Computed values

r2SCAN predicts that Mg4ZnSe5 in I-4m2 has a cell volume per atom of 25.6 Å3/atom. mBEEF predicts that YHfAu4 in P4/mmm (remark: doubtful: it includes the strain energy of another functional's geometry) has an enthalpy of formation of -0.84 eV atom⁻¹. WC gives Mg3Zn2Cu in Cmmm, orthorhombic an average DOS within approximately ±0.2 eV of the Fermi level of 0.290 states/eV per atom. PBEsol gives Y3Al4Ge2 in P-62m, hexagonal a calculated band gap of 0.00 eV. r²SCAN+rVV10 predicts that ordered In0.5Ga0.5S0.25Te0.25Se0.5 in Pm, monoclinic (remark: doubtful: it includes the strain energy of another functional's geometry) has an enthalpy of mixing ΔH_mix from the Pm end members In2Ga2SSe3 and In2Ga2STe3 of 8.185 meV per atom. LDA predicts that CdAlBiSe in R3m, rhombohedral has a lowest q = 0 optical phonon frequency ν_opt (minus sign if imaginary) of 34.83 cm-1. r²SCAN0 gives Ba2HgP2 in I4/mmm, tetragonal a cell volume per atom of 35.5 Å3/atom. PBEsol gives cubic zirconia a cell volume per atom of 10.8 Å3/atom. Measurements on it find a volume of 11.34 Å³/atom (diffraction). PBEsol gives ZrSnO4 in I-4m2 (+2.4% biaxial strain in the (001) plane) (remark: doubtful: two programs disagree under PBEsol) a κph ∥ c at room temperature of 10.93 W/m·K. r²SCAN+D4 gives AgCd2AlS4 in I-42m, tetragonal an enthalpy of formation of -0.91 eV atom⁻¹. r2SCAN predicts that SrCd2Si2 in I4/mmm, tetragonal has an average DOS within approximately ±0.2 eV of the Fermi level of 0.201 states/eV per atom, an orientationally averaged unscreened plasma frequency of 3.646 eV, a free-carrier plasma energy in the ab plane of 3.904 eV, a Drude plasma energy ħω_p along the c axis of 3.066 eV, a product of resistivity and electron mean free path, averaged over directions of 31.48 10⁻¹⁶ Ω m² and a (ρλ)_ab of 28.37 10⁻¹⁶ Ω m². r²SCAN+SOC gives Zr3N2 in R-3m, rhombohedral a cell volume per atom of 14.6 Å3/atom. r²SCAN+D4 predicts that Al2B2SbAs3 in Cm, monoclinic has an average DOS within approximately ±0.2 eV of the Fermi level of 0.056 states/eV per atom. LDA predicts that Hg2PbGeP4 in I-4, tetragonal has a lowest q = 0 optical phonon frequency ν_opt (minus sign if imaginary) of 38.34 cm-1. r²SCAN+rVV10 predicts that LaFeSi2 in C2/m has an average DOS within approximately ±0.4 eV of the Fermi level of 0.726 states/eV per atom. PET-OMat-S (machine-learned potential) gives Al5N2PAs2 in Cm, monoclinic an enthalpy of formation of -0.64 eV atom⁻¹. r2SCAN predicts that ordered AgIn0.5Ga0.5O2 in P-6m2, hexagonal (remark: doubtful) has a κph ∥ c at room temperature of 13.34 W/m·K. PBEsol predicts that beta-TaNO has a cell volume per atom of 10.6 Å3/atom. Experimentally, TaNO (P21/c) has a volume of 10.66 Å³/atom (diffraction). PBEsol predicts that L10 TaIr has an average DOS within approximately ±0.2 eV of the Fermi level of 0.712 states/eV per atom, an average band velocity magnitude at EF of 6.581 10⁵ m/s, an isotropic shear modulus μ (Hill approximation) of 120.7 GPa, a VRH-averaged elastic modulus E of 319.1 GPa, a single-crystal elastic constant C11 of 491.3 GPa and a single-crystal elastic constant C12 of 163.6 GPa. r2SCAN predicts that MnCuGa in P63/mmc, hexagonal (+2.4% biaxial strain in the (11-20) plane) has a total magnetic moment per atom of 1.24 μ_B/atom. r2SCAN gives orthorhombic platinum silicide in Pnma, orthorhombic (+6.75% shear strain between [010] and [100]) an average DOS within approximately ±0.2 eV of the Fermi level of 0.236 states/eV per atom, an E(ε) − E(0) of 11.38 meV per atom and a shear stress of 3.442 GPa. r2SCAN predicts that HfTiNbGe in P4mm, tetragonal has an average DOS within approximately ±0.2 eV of the Fermi level of 0.712 states/eV per atom and an average band velocity magnitude at EF of 3.455 10⁵ m/s. PET-OMat-S+D3(BJ) (machine-learned potential) gives CuTl3P2Te2 in P-4m2 (remark: without LO-TO splitting) a highest Γ-point phonon frequency of 271 cm-1. PBEsol predicts that Cs2SI3ClBr2 in Fmm2 (remark: doubtful) has an average ε∞ of 6.004 and a n_avg (long-wavelength limit, mean over directions) of 2.450. PBEsol predicts that ScNi5 in F-43m, cubic (+1.6% biaxial strain in the (111) plane, other dimensions held) has a calculated band gap of 0.00 eV. PET-OMAD-S (machine-learned potential) gives ZrCuSiP in P4/nmm, tetragonal an enthalpy of formation of -0.82 eV atom⁻¹. rVV10 gives HfSnS3Se in Cm (on the lattice of HfPtS3Se) (remark: doubtful: it relaxed to a cell whose proportions differ from the given one's by over 8%; without LO-TO splitting) a highest Γ-point phonon frequency of 337 cm-1. G0W0+BSE predicts that Na2ScO6Cl in R-3, rhombohedral has an electron–hole binding energy of the lowest direct excitonic state of 0.823 eV and a 589 nm refractive index with excitonic contributions included of 1.923. r2SCAN predicts that Sr2MnSnO6 in I4/m, tetragonal (+1.2% biaxial strain in the (001) plane) (remark: without LO-TO splitting) has a highest Γ-point phonon frequency of 776 cm-1. r2SCAN gives Nb2Zn in P4/nmm (remark: without LO-TO splitting) a highest Γ-point phonon frequency of 211 cm-1. MACE-MPA-0 (machine-learned potential) gives Cu2GaFeTe4 in I-4, tetragonal an isotropic shear modulus μ (Hill approximation) of 20.73 GPa, a VRH-averaged elastic modulus E of 54.67 GPa, a single-crystal elastic constant C11 of 68.09 GPa, a single-crystal elastic constant C12 of 41.59 GPa, a single-crystal elastic constant C13 of 41.30 GPa and a single-crystal elastic constant C33 of 67.55 GPa. r2SCAN gives Be2C3 in Pnnm, orthorhombic (remark: without LO-TO splitting) a highest Γ-point phonon frequency of 1880 cm-1.